Calculated properties

tetragonal Mg4Sb2N (space group I4/mmm) was studied in r2SCAN meta-GGA, where its bulk modulus K equals 68 GPa.
Within MACE-MPA-0 (machine-learned potential), tetragonal CrV8 (space group I4/mmm) is found to have a bulk modulus K of 204 GPa.
Within PET-OMat-S (machine-learned potential), NaNi2AlSe4 (space group I-42m) is found to have a bulk modulus K of 50 GPa.
orthorhombic ordered Mg0.75Hg0.25Se (space group Pmm2) (on the lattice of Cd3HgSe4) was studied in DFT (PBEsol), where its bulk modulus K equals 37 GPa.
Within HSE06 hybrid DFT, hexagonal CoZr2As2 (space group P63/mmc) is found to have a bulk modulus K of 147 GPa.
Within SevenNet-0+D3(BJ) (machine-learned potential), Sr2Ca2AsBiO (space group I4mm) is found to have a bulk modulus K of 44 GPa.
Within HISS+SOC, tetragonal GaAsS4 (space group I-4) (on the lattice of InAsS4) is found to have a bulk modulus K of 15 GPa.
orthorhombic Ga3CoZr4 (space group Pmm2) was studied in PET-OMat-S (machine-learned potential), where its bulk modulus K equals 117 GPa.
Within rev-vdW-DF2, Pt3In (space group I4/mmm) is found to have a bulk modulus K of 203 GPa.
Within SevenNet-l3i5 (machine-learned potential), ZnHg4Se2Te3 (space group I-4m2) (on the lattice of CdHg4Se2Te3) is found to have a bulk modulus K of 32 GPa.
Within HISS, trigonal GaNiInF6 (space group P312) is found to have a bulk modulus K of 40 GPa.
Within DFT (PBEsol), tetragonal InPd2La2 (space group P4/mbm) is found to have a bulk modulus K of 80 GPa. Experimentally, it has a bulk modulus of 48 GPa (linear compressibilities under hydrostatic pressure).
Within HSE06 hybrid DFT, tetragonal ScSF (space group P4/nmm) is found to have a bulk modulus K of 128 GPa.
Within HSE06 hybrid DFT, tetragonal SnAgAu2 (space group P4/mmm) is found to have a bulk modulus K of 99 GPa.
Within PET-OMat-S (machine-learned potential), monoclinic PbK2Cl4 (space group C2/m) is found to have a bulk modulus K of 15 GPa.
Within SevenNet-l3i5 (machine-learned potential), trigonal AlCuF6 (space group P3) is found to have a bulk modulus K of 37 GPa.